α-MoTe2 by rVV10 => atomic volume 26.6 A^3/atom [observed: volume 24.96 Å³/atom (diffraction)]
tetragonal NbSiAs (P4/nmm) by HSE03 => atomic volume 16.0 A^3/atom [observed: volume 16.04 Å³/atom (diffraction)]
stannite Cu2ZnGeSe4 (I-42m), (001) in-plane biaxial strain of +2% by DFT-HSE06 => atomic volume 22.5 A^3/atom [observed: unstrained Cu2ZnGeSe4 (I-42m): volume 21.73 Å³/atom (diffraction)]
TiAuSi2 (P4/mmm) by HISS+SOC => atomic volume 14.7 A^3/atom